Relaxed structures from a DFT study of SiGe (F-43m) with Zn on 6.25% of the Si sites (1.5×10²¹ cm⁻³); ordered alloy, periodic array of neutral dopants, at the undoped r2SCAN lattice

They can include metastable forms, forms that only their symmetry keeps from distorting, and reference structures, such as a clean host or a free molecule. Many lattices were held, and may come from another functional.

A doped cell (Ge16ZnSi15), relaxed in r2SCAN on the undoped crystal's lattice:
{"group": "I-43m", "cell": {"a": 11.094}, "sites": [["Ge", "8c", 0.1258, 0.1258, 0.8742], ["Ge", "24g", 0.1243, 0.1243, 0.3742], ["Si", "6b", 0, 0, 0.5], ["Si", "24g", 0.0013, 0.2501, 0.7499], ["Zn", "2a", 0, 0, 0]]}
